Computed values

With DFT-r2SCAN, we obtain for B2 TiPt (space group Pm-3m, #221) (pressurized to 9 GPa) an average volume per atom of 15.2 Å^3/atom. As measured, TiPt (Pm-3m) at ambient pressure has a volume of 16.26 Å³/atom (diffraction). With DFT-PBEsol, we obtain for perovskite CsCdF3 a mass density of 5.632 g/cm3, an average nearest-neighbour interatomic distance of 2.418 Å, a lattice parameter a of 4.467 Å and an average distance from the Cd site to its 6 nearest neighbors of 2.233 Å. In the lab, it shows a density of 5.639 g/cm³ (perovskite (cubic), 298 K, X-ray) and a = 4.467 Å (cubic perovskite, 300 K, synchrotron powder x-ray diffraction).